Computed values

Formula & Symmetry & Functional & Result & experiment \\
\hline
Al2 Ca3 O12 Si3 & Ia-3d, No. 230 & HSEsol & formation energy -3.3 eV atom⁻¹ & formation enthalpy -1583.8 kcal/mol (grossular) \\
orthorhombic Ag$_{2}$CrO$_{4}$ & - & PBE+U & cell length a 10.295 Å; length of lattice vector b 7.009 Å; unit cell dimension c 5.649 Å & a = 10.065, b = 7.013, c = 5.538 Å (powder X-ray diffraction, on the paper's own axes) \\
PtAs2 & Pa-3 & r2SCANh & orientation-averaged shear modulus G 106 GPa; orientation-averaged Young's modulus 261 GPa; ν$_{iso}$ 0.229; C11 352 GPa; C12 64.6 GPa; C13 64.6 GPa & - \\
M'-YTaO4 & P2/c & HSE06+D3 & formation energy -3.4 eV atom⁻¹ & formation enthalpy -2067 kJ/mol (M' monoclinic, powder, 298 K, oxide melt solution calorimetry with literature oxide enthalpies) \\